Computed values

Q: What does PBEsol give for LuRb2S4Sc (P-3m1)?
A: The θ_D^el is 301.7 K.

Task: estimate the PBEsol result for MgHfN2 (Pnma).
Answer: cell volume per atom 12.9 Å3/atom

Task: estimate the PET-OMat-S+D3(BJ) (machine-learned potential) result for BGa5InSb7 (R3m).
Answer: C44 23.27 GPa, Poisson's ratio ν_H in the Hill approximation 0.280, hardness (Vickers, empirical estimate) 4.008 GPa, polycrystalline longitudinal sound velocity 3.934 km/s, transverse acoustic velocity v_T in polycrystalline form 2.174 km/s and θ_D^el 237.4 K

Task: estimate the r2SCAN result for SrCaSn2Te4 (P2/m).
Answer: conduction-band effective mass 0.22 m0

Q: What does r²SCAN+D3(BJ) give for ordered W0.5Mo0.5Se2 (Cm) (remark: without LO-TO splitting)?
A: The highest phonon wavenumber at q = 0 (without LO–TO splitting) is 342 cm-1.

Task: estimate the PET-OMat-S (machine-learned potential) result for GeNiZn (Imma).
Answer: Hill-averaged shear modulus G_H 41.03 GPa, isotropic Young's modulus in the Voigt–Reuss–Hill (VRH) scheme 108.3 GPa, Poisson's ratio ν_H in the Hill approximation 0.320, polycrystalline longitudinal sound velocity 4.680 km/s, transverse acoustic velocity v_T in polycrystalline form 2.407 km/s and θ_D^el 322.7 K

Task: estimate the r2SCAN result for Bi4CdGa4Se (R3m).
Answer: cell volume per atom 31.5 Å3/atom

Task: estimate the HSE06+D3(BJ) result for NbOS (Pm).
Answer: DOS within ~0.4 eV of E_F 0.262 states/eV per atom

Task: estimate the r²SCAN+rVV10 result for FeNbO6Pb2 (P4/mmm).
Answer: net magnetization 0.48 Bohr magnetons per atom

Q: What does LDA give for InSb (Cmcm)?
A: The DOS within ~0.4 eV of E_F is 0.418 states/eV per atom.

Task: estimate the PET-OMAD-S (machine-learned potential) result for Ag5AuIn2 (I4/mmm) (remark: without LO-TO splitting).
Answer: highest phonon wavenumber at q = 0 (without LO–TO splitting) 164 cm-1

Task: estimate the PBEsol result for ordered Sn0.625Si0.375 (P-43m).
Answer: cell volume per atom 28.8 Å3/atom

Task: estimate the r2SCAN result for CaCr4MnSe8 (F-43m).
Answer: cell volume per atom 23.0 Å3/atom

Q: What does r²SCAN+rVV10 give for Sc2Te3 (P-3m1)?
A: The calculated minimum direct band gap is 1.369 eV.

Task: estimate the LDA result for CuO2SSi (Pmc21) (at 4 GPa).
Answer: DOS within ~0.2 eV of E_F 0.437 states/eV per atom and largest single-site spin moment (m_max) 0.000 Bohr magnetons

Task: estimate the r²SCAN+D3(BJ)-ATM+SOC result for AsAuCa (P-6m2) (+1.5% uniaxial strain along [1-100]).
Answer: calculated energy band gap 0.00 eV

Task: estimate the PBEsol result for C2CdGaV4 (P-6m2).
Answer: lowest ω_opt(Γ) (< 0 if imaginary) 76.38 cm-1, basal-plane resistivity due to electron-phonon scattering at 300 K 25.27 μΩ-cm, phonon-limited resistivity along the c axis at 300 K 98.26 μΩ-cm, electron-phonon interaction constant lambda 0.244 and 300 K electron mean free path 7.610 nm

Task: estimate the PBEsol result for GeRu2Si7W2 (P4mm).
Answer: net magnetization 0.02 Bohr magnetons per atom

Task: estimate the r2SCAN result for Eu2FeH6 (Fm-3m) (-0.5% biaxial strain in the (001) plane).
Answer: lowest ω_opt(Γ) (< 0 if imaginary) 104.9 cm-1

Q: What does LDA give for SrPdCd4 (F-43m) (remark: doubtful: it includes the strain energy of another functional's geometry)?
A: The formation energy is -0.21 eV atom⁻¹.

Q: What does PBEsol give for Si3N2O3 (Cmcm)?
A: The lowest ω_opt(Γ) (< 0 if imaginary) is -61.26 cm-1, the mean high-frequency relative permittivity is 4.035 and the n_∞ (orientational average) is 2.009.

Task: estimate the BEEF-vdW result for CuAl2-type Ta2Ni (I4/mcm) (-1.5% biaxial strain in the (001) plane).
Answer: cell volume per atom 15.5 Å3/atom
In the lab, unstrained Ta2Ni (I4/mcm) shows a volume of 15.69 Å³/atom (diffraction).

Q: What does PBEsol give for P4ReTaW2 (C2) (remark: without LO-TO splitting)?
A: The highest phonon wavenumber at q = 0 (without LO–TO splitting) is 434 cm-1.

Task: estimate the r²SCAN+rVV10 result for Br4I2K2LiSc (I4/m) (+0.75% biaxial strain in the (110) plane).
Answer: ΔE vs. the undeformed cell 0.437 meV atom⁻¹ and mean in-plane stress σ_∥ (positive = tensile) 0.292 GPa

Q: What does PBEsol give for Ba2Cu (I4/mmm) (on the lattice of Ba2Ag)?
A: The DOS within ~0.2 eV of E_F is 0.950 states/eV per atom and the mean magnitude of the group velocity on the Fermi surface is 3.729 10⁵ m/s.

Q: What does G0W0+BSE give for HfO6SiSn2 (R3) (-3% biaxial strain in the (0001) plane) (remark: doubtful: the k-points may have missed a band edge, or a crossing of bands)?
A: The binding energy of the first direct exciton is 0.498 eV.

Task: estimate the rVV10 result for ReSeTe3Zr (P3m1).
Answer: DOS within ~0.2 eV of E_F 0.704 states/eV per atom, Hill-averaged shear modulus G_H 13.67 GPa, isotropic Young's modulus in the Voigt–Reuss–Hill (VRH) scheme 36.64 GPa, C11 82.29 GPa, C12 55.27 GPa and C13 12.17 GPa

Task: estimate the HSE06 result for InTe (Fm-3m) (-3% uniaxial strain along [111], other dimensions held).
Answer: calculated energy band gap 0.00 eV
Experiment gives unstrained InTe (I4/mcm) a band gap of 0.22 eV (polycrystal, optical absorption).

Q: What does PET-MAD-S 1.6 (machine-learned potential) give for ordered GeS1.75Te0.25 (R3m)?
A: The cell volume per atom is 20.6 Å3/atom.

Task: estimate the LDA result for AgAlTe2 (R-3m).
Answer: cell volume per atom 23.0 Å3/atom
Experimentally, AgAlTe2 (I-42d) has a volume of 29.31 Å³/atom (diffraction).

Q: What does r2SCAN give for BCo2GeLu (I4mm) (on the lattice of LaCo2BGe)?
A: The DOS within ~0.2 eV of E_F is 0.513 states/eV per atom, the directionally averaged bare plasma frequency is 3.641 eV, the in-plane Drude plasma frequency is 3.273 eV, the unscreened plasma frequency along c is 4.284 eV, the (ρλ)_avg over directions is 14.86 10⁻¹⁶ Ω m² and the product of resistivity and electron mean free path in the ab plane is 18.95 10⁻¹⁶ Ω m².

Q: What does r2SCAN give for AlRu2Sc2 (Immm)?
A: The cell length a is 4.047 Å, the b-axis length is 5.575 Å, the c is 7.781 Å, the volumetric mass density is 6.035 g/cm3, the mean nearest-neighbor separation is 2.607 Å and the shortest bond length from Al to its first coordination sphere is 2.540 Å.